According to r2SCAN+rVV10, magnesium platinum telluride (MgPtTe) in F-43m has a cell volume per atom of 21.1 A^3/atom. According to DFT-HSE06, TlHgCl3 in Pm-3m has a calculated Eg (direct) of 2.42 eV. Experiment gives TlHgCl3 (Pnma) a band gap of 2.74 eV (single crystal, 292 K, optical absorption edge). According to DFT-PBE, inverse trirutile Cr2WO6 in P42/mnm has a calculated energy band gap of 0.51 eV. At the DD-r2SCANH with spin-orbit coupling level, PbGaTaO6 in P312 shows an energy by which the lowest direct gap exceeds the band gap with the DD-r2SCANH functional of 0.05 eV. At the r2SCAN+rVV10 level, rubidium chromium chloride (RbCrCl₃) in C2/c shows a ΔHf of -1.84 eV per atom. At the DFT-HSE06 level, thallium tantalum selenide in P-43m shows a calculated Eg (direct) of 3.92 eV. According to DFT-r2SCAN, the Y-Co-Ga compound Y₄Co₄Ga in C2/m has a ΔHf of -0.22 eV per atom. At the r2SCAN+rVV10 level, Fe₂Na₂OS₂ in I4/mmm shows a calculated energy band gap of 0.59 eV.